{"compound": "Ti4Ta4CrMo", "space_group": "No. 2", "method": "HSE12s", "cell volume per atom [Å³ per atom]": 16.7}
{"compound": "BaSi2", "space_group": "No. 212", "method": "r2SCAN", "cell volume per atom [Å³ per atom]": 25.5, "experiment": "BaSi2 (P-3m1): volume = 25.20 Å³/atom (diffraction)"}
{"compound": "AgLiAl2Se4", "space_group": "No. 82", "method": "HSE06", "cell volume per atom [Å³ per atom]": 24.0}
{"compound": "BaCuIn5", "space_group": "No. 123", "method": "MACE-MPA-0 (machine-learned potential)", "cell volume per atom [Å³ per atom]": 27.0}
{"compound": "HfPt4Se9Te", "space_group": "No. 156", "method": "rVV10", "cell volume per atom [Å³ per atom]": 23.2}
{"compound": "Hg6S5Te", "space_group": "No. 156", "method": "PET-OMat-S (machine-learned potential)", "cell volume per atom [Å³ per atom]": 28.5}
{"compound": "L12 Pt3Al", "system": "(110) biaxial strain, ε = +1.6%", "method": "optB86b-vdW", "cell volume per atom [Å³ per atom]": 15.1}
{"compound": "Sr4GeTeI2", "space_group": "No. 10", "system": "under uniaxial strain of -1.5% in the [100] direction", "method": "HSE06", "cell volume per atom [Å³ per atom]": 38.9}
{"compound": "Ta4GaZnC2", "space_group": "No. 187", "method": "PBEsol", "cell volume per atom [Å³ per atom]": 14.0}
{"compound": "Ta5Mo2", "space_group": "No. 166", "method": "PET-OMAD-S (machine-learned potential)", "cell volume per atom [Å³ per atom]": 16.9}
{"compound": "GaAl3N3P", "space_group": "No. 38", "method": "LDA", "cell volume per atom [Å³ per atom]": 12.5}
{"compound": "Y3Mg", "space_group": "No. 221", "method": "r2SCAN", "cell volume per atom [Å³ per atom]": 30.6}
{"compound": "Y2PtTe", "space_group": "R-3m", "method": "PBEsol", "cell volume per atom [Å³ per atom]": 26.1}
{"compound": "RbLiSe", "space_group": "No. 129", "method": "PBEsol", "cell volume per atom [Å³ per atom]": 25.7}
{"compound": "In3B2AsSb4", "space_group": "No. 160", "method": "PET-MAD-S 1.6 (machine-learned potential)", "cell volume per atom [Å³ per atom]": 26.4}
{"compound": "CdRhNiIn", "space_group": "No. 216", "method": "HISS", "cell volume per atom [Å³ per atom]": 15.5}